Calculated properties

| crystal | space group | expt. | method | result |
|---|---|---|---|---|
| orthorhombic SiP | No. 36 | band gap 1.71 eV | PBE0 | calculated minimum direct energy gap 3.11 eV |
| PtPb | No. 194 | volume 21.49 Å³/atom (diffraction) | vdW-DF3-opt2 | cell volume per atom 22.6 Å³ per atom |
| L21 Co<sub>2</sub>MnSn | - | volume 13.57 Å³/atom (diffraction) | r2SCAN | cell volume per atom 13.2 Å³ per atom |
| RhSn<sub>2</sub> | No. 140 | volume 19.37 Å³/atom (diffraction) | PBEsol | cell volume per atom 19.4 Å³ per atom |